According to SevenNet-0 (machine-learned potential), Ca2NO3Ta (Cmcm) has a mean atomic volume of 14 A^3/atom.
At the PBE0+SOC level, As2B3Sb (P-4m2) shows a mean atomic volume of 15 A^3/atom.
At the r2SCAN meta-GGA level, 10H-ZnS (P63mc) (-1.5% biaxial strain in the (11-20) plane) shows a mean atomic volume of 19 A^3/atom. Measurements on unstrained ZnS (10-layer polytype, P63mc) find a volume of 19.76 Å³/atom (diffraction).
At the HSE06+D3 level, BrS (Aea2) (under 2 GPa pressure) shows a mean atomic volume of 27 A^3/atom. Measurements on BrS (Aea2) at ambient pressure find a volume of 30.02 Å³/atom (diffraction).
At the HSE06 hybrid DFT level, Hf2Pd3Zn6Zr (Imm2) shows a mean atomic volume of 16 A^3/atom.
According to DFT (PBEsol), La2Zr2O5Te2 (I4/mmm) has a mean atomic volume of 20 A^3/atom.
According to MS1, ScRuGa5 (P4/mmm) has a mean atomic volume of 17 A^3/atom.
At the PET-OMAD-S (machine-learned potential) level, Bi2Se3 (P21/m) shows a mean atomic volume of 30 A^3/atom. In the lab, Bi2Se3 (R-3m) shows a volume of 28.38 Å³/atom (diffraction).
According to HSE06 hybrid DFT, CaS5Sr4 (I4/mmm) has a mean atomic volume of 27 A^3/atom.
At the DFT (PBEsol) level, HfTi3Al2 (P-3m1) shows a mean atomic volume of 17 A^3/atom.
According to AM05, Tl2PbI4 (C2/m) has a mean atomic volume of 44 A^3/atom.
According to PET-OMat-S (machine-learned potential), SrCaSi4 (I-4m2) has a mean atomic volume of 22 A^3/atom.
According to MACE-MPA-0 (machine-learned potential), Mg3BeAs2O (P4/mmm) has a mean atomic volume of 19 A^3/atom.
At the SevenNet-l3i5 (machine-learned potential) level, Ge2HfO8Zr (Cm) (under 15 GPa pressure) shows a mean atomic volume of 12 A^3/atom.
At the PET-OMAD-S (machine-learned potential) level, BeS (P42/mnm) shows a mean atomic volume of 15 A^3/atom.
At the vdW-DF3-opt2 level, CNbV2 (Cmcm) shows a mean atomic volume of 12 A^3/atom.
According to DFT (PBEsol), Br5InK2 (C2) has a mean atomic volume of 39 A^3/atom.
According to r2SCAN0, O5Sb2 (C2/c) has a mean atomic volume of 11 A^3/atom. Measurements on it find a volume of 11.37 Å³/atom (diffraction).
At the DFT (PBEsol) level, Cu2PdSn (P4/mmm) shows a mean atomic volume of 14 A^3/atom.
According to DFT (PBEsol), TeZr3 (P4/mmm) has a mean atomic volume of 24 A^3/atom.
At the BEEF-vdW level, BaCa3S4 (P4/mmm) (under 2 GPa pressure) shows a mean atomic volume of 26 A^3/atom.
According to HSE06 hybrid DFT, A15 Mo3Pt (Pm-3n) has a mean atomic volume of 15 A^3/atom. In the lab, it shows a volume of 15.50 Å³/atom (diffraction).
According to DFT-LDA, Mo4NbTi (F-43m) has a mean atomic volume of 16 A^3/atom.
At the r2SCAN+D3(BJ)+SOC level, AgHf2Ir (P4/mmm) shows a mean atomic volume of 18 A^3/atom.
According to r2SCAN meta-GGA, CuTiY (P4/nmm) has a mean atomic volume of 20 A^3/atom.
According to DFT-LDA, AsCoTe (Pmn21) has a mean atomic volume of 18 A^3/atom.
At the optPBE-vdW level, CaPb2SnTe4 (P2/m) shows a mean atomic volume of 35 A^3/atom.
At the optB88-vdW level, N3NbTi2 (Immm) shows a mean atomic volume of 10 A^3/atom.
According to DFT (PBEsol), sylvanite AgAuTe4 has a mean atomic volume of 27 A^3/atom. In experiments on AgAuTe4 (P2/c), the volume is 27.81 Å³/atom (diffraction).
According to DFT (PBEsol), O4PTl3 (P63) has a mean atomic volume of 19 A^3/atom.
At the r2SCAN meta-GGA level, B2CuHf2 (Cmmm) shows a mean atomic volume of 13 A^3/atom.
At the PET-OMAD-S (machine-learned potential) level, Na2Al2SSe3 (C2) shows a mean atomic volume of 25 A^3/atom.